{"compound": "Ga2Te2S", "space_group": "Cc", "method": "WC", "hole conductivity effective mass (directional harmonic mean) [m0]": 0.392}
{"compound": "Fr₂TlInBr₆", "space_group": "Fm3̄m, no. 225", "method": "DFT-HSE06", "average volume per atom [Å³/atom]": 40.6}
{"compound": "In₄GeP₂S", "space_group": "I4̄2m, no. 121", "method": "PET-MAD-S 1.6 (machine-learned potential)", "lowest optical phonon frequency at Γ (imaginary shown as negative) [1/cm]": 50.58}
{"compound": "AlBN₂", "space_group": "P4̄m2, no. 115", "method": "DFT-HSE06", "calculated smallest direct gap [eV]": 4.408}
{"compound": "TaRu₂Ti", "space_group": "Fm3̄m, no. 225", "method": "PET-OMAD-S (machine-learned potential)", "longitudinal wave velocity of the polycrystalline aggregate [km s⁻¹]": 5.261, "vt (polycrystal) [km s⁻¹]": 2.522, "θD from the mean sound velocity [K]": 343.6}
{"compound": "tetrarooseveltite (BiAsO₄)", "system": "ε_biax = -1.5% in the (110) plane", "expt.": "unstrained BiAsO4 (I41/a): volume = 12.58 Å³/atom (diffraction)", "method": "DFT (LDA)", "average volume per atom [Å³/atom]": 12.3}
{"compound": "Cd₆STe₅", "space_group": "C222, no. 21", "method": "r2SCAN-L", "calculated smallest direct gap [eV]": 0.978}
{"compound": "Hf₃TaV₂", "space_group": "P4mm, no. 99", "method": "DFT-PBEsol", "density of states within about 0.4 eV of the Fermi energy [states/eV per atom]": 1.313, "Ta₂V–Hf₂V mixing energy (P4/nmm endmembers as reference) [meV atom⁻¹]": 57.00}
{"compound": "In₅N₂PSbAs", "space_group": "Cm, no. 8", "method": "HSE03", "density of states within about 0.4 eV of the Fermi energy [states/eV per atom]": 0.069, "In₅N₂PAs₂–In₅N₂PSb₂ mixing energy (Cm endmembers as reference) [meV atom⁻¹]": 0.170}
{"compound": "Pb₂AlNbO₆", "space_group": "I4/m, no. 87", "method": "SevenNet-l3i5 (machine-learned potential)", "bulk modulus B0 [GPa]": 169}
{"compound": "GaAlB₂N₄", "space_group": "Pm, no. 6", "method": "evGW@r2SCAN", "calculated bandgap [eV]": 5.71}
{"compound": "corundum-type Ga₂O₃", "system": "ε_biax = +2% in the (101̄0) plane", "method": "GFN1-xTB (tight binding)", "strain energy Es [meV atom⁻¹]": 3.382, "mean in-plane normal stress in the tension-positive convention [GPa]": 2.170}
{"compound": "Al₂S₂Se", "space_group": "Cc, no. 9", "method": "DFT-PBEsol", "hole conductivity effective mass (directional harmonic mean) [m0]": 1.450, "GH [GPa]": 21.64, "VRH-averaged elastic modulus E [GPa]": 52.68, "Poisson's ratio (Voigt–Reuss–Hill average)": 0.217, "longitudinal wave velocity of the polycrystalline aggregate [km s⁻¹]": 4.548}
{"compound": "Mg₄ZnCdS₆", "space_group": "C2/m, no. 12", "system": "at 5 GPa", "method": "DFT-r2SCAN", "lowest optical phonon frequency at Γ (imaginary shown as negative) [1/cm]": 80.52, "average ε∞": 5.759, "polarization-averaged long-wavelength refractive index": 2.400}
{"compound": "4H-ZnS", "expt.": "volume = 19.81 Å³/atom (4-layer polytype, diffraction)", "method": "PET-OMat-S (machine-learned potential)", "average volume per atom [Å³/atom]": 20.2}
{"compound": "CrAg₅", "space_group": "Cmmm, no. 65", "method": "AM05", "net spin moment [μB per atom]": 0.72}
{"compound": "Ta₄WMo", "space_group": "P4/mmm, no. 123", "method": "DFT-r2SCAN", "density of states within about 0.2 eV of the Fermi energy [states/eV per atom]": 0.930}
{"compound": "LiCdAlS₃", "space_group": "Cm, no. 8", "method": "optB88-vdW+U", "average volume per atom [Å³/atom]": 21.6}
{"compound": "Sr₄Br₃Cl₅", "space_group": "Pm, no. 6", "system": "shear strain of +5.4% between the [100] and [010] directions", "method": "DFT-HSE06", "calculated smallest direct gap [eV]": 6.172}
{"compound": "WC-type NbN", "expt.": "NbN (hexagonal epsilon-NbN, P63/mmc): Poisson's ratio = 0.272 (ceramic, 300 K, ultrasonic interferometry), longitudinal speed of sound = 8.77 km/s (ceramic, 300 K, ultrasonic interferometry), transverse speed of sound = 4.91 km/s (ceramic, 300 K, ultrasonic interferometry), Debye temperature = 738 K (ceramic, 300 K, from elastic constants, ultrasonic interferometry)", "method": "DFT-r2SCAN", "single-crystal elastic constant C33 [GPa]": 808.4, "single-crystal elastic constant C44 [GPa]": 226.9, "Poisson's ratio (Voigt–Reuss–Hill average)": 0.222, "longitudinal wave velocity of the polycrystalline aggregate [km s⁻¹]": 8.816, "vt (polycrystal) [km s⁻¹]": 5.272, "θD from the mean sound velocity [K]": 784.4}
{"compound": "KPtO₆I", "space_group": "P312, no. 149", "system": "ε_biax = +0.75% in the (112̄0) plane", "method": "SCAN+rVV10", "strain energy Es [meV atom⁻¹]": 0.180, "mean in-plane normal stress in the tension-positive convention [GPa]": 0.750}
{"compound": "Sc₂Mn₂Ni₃Rh", "space_group": "Fmmm, no. 69", "method": "SevenNet-l3i5 (machine-learned potential)", "average volume per atom [Å³/atom]": 14.2}
{"compound": "MoCd₄", "space_group": "Im3̄m, no. 229", "system": "at the lattice parameters of MoIn₄", "method": "DFT-r2SCAN", "lowest optical phonon frequency at Γ (imaginary shown as negative) [1/cm]": 26.77}
{"compound": "HfGe", "space_group": "Fm3̄m, no. 225", "method": "DFT-r2SCAN", "lattice parameter along the a axis [Å]": 5.407, "mass density [g cm⁻³]": 10.55, "average nearest-neighbor distance [Å]": 2.704, "average distance between Ge and its 6 nearest neighbours [Å]": 2.704}